PET-MAD-S 1.6 (machine-learned potential) predicts that orthorhombic Ti₃NiSi₄ (Pmc2₁, orthorhombic) (+0.5% biaxial strain parallel to (001)) has a V/N of 14.3 Å³ per atom. PBEsol gives tetragonal TaVS₅ (I4mm, tetragonal) (at p = 1 GPa) a V/N of 30.4 Å³ per atom. r2SCAN gives B20 CoSi (P213) (-2% biaxial strain in the (001) plane) a V/N of 10.4 Å³ per atom. MACE-MPA-0 (machine-learned potential) gives trigonal Be₂TaScGa₂ (P-3m1, trigonal) (at p = 4 GPa) a V/N of 13.8 Å³ per atom. PBEsol predicts that BiFeO3 (R3m) has a V/N of 11.8 Å³ per atom. When BiFeO3 (R3c) is measured, the volume is 12.46 Å³/atom (298 K, diffraction). PBE gives orthorhombic Ru₃C (Cmcm, orthorhombic) (at p = 6 GPa) a V/N of 11.6 Å³ per atom. PBE gives trigonal Y₂CdSe₄ (P3m1, trigonal) (at p = 1.5 GPa) a V/N of 33.2 Å³ per atom. PBE predicts that Zn3HgS3Se (Pm) has a V/N of 22.3 Å³ per atom. PBEsol gives SrBaHfSnO6 (P4/mmm) a V/N of 13.9 Å³ per atom. CHGNet 0.3.0+D3(BJ) (machine-learned potential) predicts that tetragonal Zr₂SnSiO₈ (I-4m2, tetragonal) (-1% biaxial strain parallel to (001)) has a V/N of 12.2 Å³ per atom. EAM (force field) gives WMo3 (P2/m) (+1.5% biaxial strain in the (001) plane) a V/N of 16.0 Å³ per atom. PBE predicts that monoclinic PdRuSi₂ (P2₁/m, monoclinic) has a V/N of 14.3 Å³ per atom.